- V₆FeAu (Pm3̄, cubic): SevenNet-l3i5 (machine-learned potential) longitudinal speed of sound in a polycrystal 5.333 km/s, transverse speed of sound in a polycrystal 2.433 km/s, elastic Debye temperature 342.4 K
- rock salt NaI: PET-OMAD-S+D3(BJ) (machine-learned potential) longitudinal speed of sound in a polycrystal 2.911 km/s, transverse speed of sound in a polycrystal 1.637 km/s, elastic Debye temperature 173.6 K [measured: longitudinal speed of sound 2.72 km/s (298 K), transverse speed of sound 1.518 km/s (NaCl structure, polycrystal, derived from elastic constants and density, VRH average), Debye temperature 164 K (rocksalt, calorimetric, low-temperature limit)]
- ScYOsMg (F4̄3m, cubic): PET-MAD-S 1.6 (machine-learned potential) longitudinal speed of sound in a polycrystal 4.280 km/s, transverse speed of sound in a polycrystal 2.114 km/s, elastic Debye temperature 258.7 K
- GeSi11 (Cm): GFN1-xTB (tight binding) longitudinal speed of sound in a polycrystal 7.686 km/s, transverse speed of sound in a polycrystal 4.281 km/s, elastic Debye temperature 504.9 K
- InGa₄AlN₆ (Cm, monoclinic): GGA-PBE longitudinal speed of sound in a polycrystal 7.140 km/s, transverse speed of sound in a polycrystal 4.063 km/s, elastic Debye temperature 584.1 K
- L12 NbRu3 (Pm-3m): CHGNet 0.3.0 (machine-learned potential) longitudinal speed of sound in a polycrystal 4.880 km/s, transverse speed of sound in a polycrystal 1.257 km/s, elastic Debye temperature 173.2 K
- CoCu (P4/nmm, tetragonal): GGA-PBE longitudinal speed of sound in a polycrystal 5.352 km/s, transverse speed of sound in a polycrystal 2.793 km/s, elastic Debye temperature 412.5 K
- TiNiSi (F-43m): SevenNet-0+D3(BJ) (machine-learned potential) longitudinal speed of sound in a polycrystal 6.414 km/s, transverse speed of sound in a polycrystal 2.839 km/s, elastic Debye temperature 396.1 K
- cubic BaPbO₃ (Pm3̄m, cubic): r²SCAN longitudinal speed of sound in a polycrystal 5.114 km/s, transverse speed of sound in a polycrystal 2.938 km/s, elastic Debye temperature 386.5 K [measured: BaPbO3 (phase not stated): Debye temperature 166 K (oxygen-deficient, n-type)]
- B₅NP₄ (Cm, monoclinic): GFN1-xTB (tight binding) longitudinal speed of sound in a polycrystal 11.13 km/s, transverse speed of sound in a polycrystal 6.876 km/s, elastic Debye temperature 1027 K
- rock-salt YN (Fm-3m): PET-OMAD-S (machine-learned potential) longitudinal speed of sound in a polycrystal 7.301 km/s, transverse speed of sound in a polycrystal 4.505 km/s, elastic Debye temperature 609.4 K
- ordered ZnTe₀.₇₅Se₀.₂₅ (P4̄3m, cubic): PET-OMat-S+D3(BJ) (machine-learned potential) longitudinal speed of sound in a polycrystal 3.748 km/s, transverse speed of sound in a polycrystal 1.944 km/s, elastic Debye temperature 216.6 K
- cubic AlN (F4̄3m, cubic): GGA-PBE longitudinal speed of sound in a polycrystal 10.48 km/s, transverse speed of sound in a polycrystal 6.172 km/s, elastic Debye temperature 925.7 K [measured: AlN (P63mc): longitudinal speed of sound 11.27 km/s, Debye temperature 966 K (single crystal, from elastic constants, average of measured single-crystal elastic constants); AlN (wurtzite, P63mc): transverse speed of sound 6333 m/s, or 6.333 km/s]
- Ni₂TiO₄ (Fd3̄m, cubic): PET-OMat-S (machine-learned potential) longitudinal speed of sound in a polycrystal 7.372 km/s, transverse speed of sound in a polycrystal 3.820 km/s, elastic Debye temperature 578.9 K
- In4CN3 (Pm-3m): MACE-MPA-0 (machine-learned potential) longitudinal speed of sound in a polycrystal 5.977 km/s, transverse speed of sound in a polycrystal 3.373 km/s, elastic Debye temperature 475.2 K
- ε-FeSi (P213): MACE-MPA-0 (machine-learned potential) longitudinal speed of sound in a polycrystal 7.398 km/s, transverse speed of sound in a polycrystal 4.425 km/s, elastic Debye temperature 660.7 K [measured: Debye temperature 520 K]
- GaP (P6̄m2, hexagonal): GGA-PBE longitudinal speed of sound in a polycrystal 4.757 km/s, transverse speed of sound in a polycrystal 2.401 km/s, elastic Debye temperature 305.1 K [measured: GaP (F-43m): longitudinal speed of sound 6.32 km/s (298 K), transverse speed of sound 3.75 km/s; GaP (zincblende, F-43m): Debye temperature 456 K]
- BaTiS₃ (R3m, rhombohedral): GGA-PBE longitudinal speed of sound in a polycrystal 4.592 km/s, transverse speed of sound in a polycrystal 2.390 km/s, elastic Debye temperature 280.0 K
- InBr (Pm-3m): PET-MAD-S 1.6 (machine-learned potential) longitudinal speed of sound in a polycrystal 2.559 km/s, transverse speed of sound in a polycrystal 1.238 km/s, elastic Debye temperature 131.2 K
- fcc Ir: GFN1-xTB (tight binding) longitudinal speed of sound in a polycrystal 4.125 km/s, transverse speed of sound in a polycrystal 2.280 km/s, elastic Debye temperature 305.0 K [measured: longitudinal speed of sound 5380 m/s (fcc, 293 K), transverse speed of sound 3.14 km/s (cubic, 0 K), Debye temperature 425 K (fcc, 0 K)]
- B2 ScPt (Pm-3m): r²SCAN longitudinal speed of sound in a polycrystal 4.355 km/s, transverse speed of sound in a polycrystal 2.050 km/s, elastic Debye temperature 263.0 K [measured: Debye temperature 227 K (CsCl type, calorimetric, extrapolated to 0 K)]
- cubic HgTe (F4̄3m, cubic): SevenNet-0+D3(BJ) (machine-learned potential) longitudinal speed of sound in a polycrystal 2.494 km/s, transverse speed of sound in a polycrystal 0.917 km/s, elastic Debye temperature 94.51 K [measured: longitudinal speed of sound 2.76 km/s (298 K), Debye temperature 141 K (sphalerite)]
- LaB₆ (Pm3̄m, cubic), in the unit cell of CaB₆: MACE-MPA-0 (machine-learned potential) longitudinal speed of sound in a polycrystal 8.611 km/s, transverse speed of sound in a polycrystal 4.720 km/s, elastic Debye temperature 725.7 K [measured: unstrained LaB6 (Pm-3m): Debye temperature 404 K (298 K, from elastic constants)]
- L12 LaSn₃ (Pm3̄m, cubic): PBE+D3 longitudinal speed of sound in a polycrystal 3.628 km/s, transverse speed of sound in a polycrystal 2.022 km/s, elastic Debye temperature 223.3 K [measured: Debye temperature 205 K (calorimetric, experimental value quoted from Bucher et al.)]